Simulation summary

Ag2SiP2 (space group I-42d) / a calculation of effective masses (r2SCAN on HSE06's structure, without spin-orbit coupling) / average hole effective mass 0.28 m₀ / minimum eigenvalue of the hole effective-mass tensor 0.18 m₀ / hole effective mass in the heaviest direction 0.40 m₀ / valence-band DOS effective mass 0.29 m₀ / separation ΔE between the top valence band and the next lower band at the hole band edge 0.92 eV / smallest separation ΔE_min to the next band for near-edge hole states 0.85 eV
WGeAs (space group C2/m) / r2SCAN+rVV10 / net spin moment 0.00 μB per atom
δ-CaTeO3 / HSE06 / calculated direct gap Eg^dir 4.80 eV
ScSbTe3 (space group R3m) / r2SCAN+rVV10 / net spin moment 0.00 μB per atom
Cu2ZnSiTe2S2 (space group C2) / HSE06 / formation enthalpy -0.47 eV atom⁻¹
NaCuAu intermetallic (space group P4/nmm) / r2SCAN+rVV10 / density 8.38 g cm⁻³ / cohesive energy (E_coh) 3.03 eV atom⁻¹ / DOS at EF 0.353 per eV per atom
hafnium titanium nitride Hf2TiN2 (space group R-3m) / r2SCAN / net spin moment 0.00 μB per atom
zinc hafnium vanadium oxide Zn16Hf15VO48 (space group P1) / r2SCAN / incompressibility 190 GPa
strontium calcium magnesium phosphide SrCaMgP2 (space group Cmc21) / r2SCAN+rVV10 / net spin moment 0.00 μB per atom
TiNi3Al2 intermetallic (space group P-3m1) / r2SCAN / formation enthalpy -0.64 eV atom⁻¹
GeTe7S16 (space group R-3m) / HSE06+D3 / density 4.48 g cm⁻³ / energy above the convex hull of competing phases 150 meV/atom
copper titanium sulfide CuTi15S32 (space group Cm) / r2SCAN / V/N 19.7 Å^3/atom
Sr2MgTi3O9 (space group P4/mmm), (001) surface, atoms: as cut, against: GaAs / HSE06, as a correction to r2SCAN+rVV10 / ionization potential from the HSE06 hybrid functional 5.23 eV / electron affinity (EA) from the HSE06 hybrid functional 1.85 eV
dysprosium platinum arsenide DyPt4As3 (space group P4/mmm) / r2SCAN / V/N 18.6 Å^3/atom
hafnium titanium nitride HfTi3N2 (space group Amm2) / r2SCAN / degree of elongation of the equilibrium particle shape 1.03 / ECS flatness 1.049 / area fraction of the dominant facet family in the Wulff shape 24 % / average surface energy of the equilibrium crystal shape 2.38 J m-2 / ΔEf (5 nm particle) -1.159 eV atom⁻¹ / Wulff crystal sphericity 0.94
Ruddlesden–Popper Sr3Ti2O7, gap: HSE06, wavelength: 589, thickness: 500 / r2SCAN with independent particles and HSE06's gap / spread in the absorption edge across light polarizations 0.52 eV / absorption coefficient at 589 nm 0.00 per μm / maximum theoretical power conversion efficiency (PCE) of a solar absorber layer 500 nm thick 0.2 % / ion-clamped dielectric constant within the independent-particle approximation (IPA) 4.47 / Abbe number Vd 22.4; vs experiment: electronic permittivity = 4.7 (powder, infrared reflectivity fit)
manganese aluminum arsenide Mn2Al2As (space group C2/m), (10-1) facet / r2SCAN / surface formation energy 1.05 J m-2
Fe17Ni12 (space group I-43m) / r2SCAN / V/N 11.5 Å^3/atom
Be2Sn2AsP3 (space group C2), interstitial O / the study of a defect (r2SCAN, against HSE06's band edges) / ΔEf of the defect at midgap under optimal growth conditions for its formation 2.96 eV / interstitial formation energy at mid-gap (elemental reference) -2.30 eV
TiFe5 intermetallic (space group Cmmm), (110) facet / r2SCAN / surface formation energy 2.51 J m-2
Hf4C3O (space group Cmmm) / r2SCAN+rVV10 / rigidity modulus 183 GPa / Young's modulus of elasticity 439 GPa
LaSiBO5 (space group P31) / HSE06 / calculated bandgap energy 7.18 eV
luzonite Ga3AlAs4 (space group P-43m) / r2SCAN / formation enthalpy -0.49 eV atom⁻¹
Li2TeCl6 (space group P-31m) / r2SCAN+rVV10 / rigidity modulus 18 GPa / Young's modulus of elasticity 45 GPa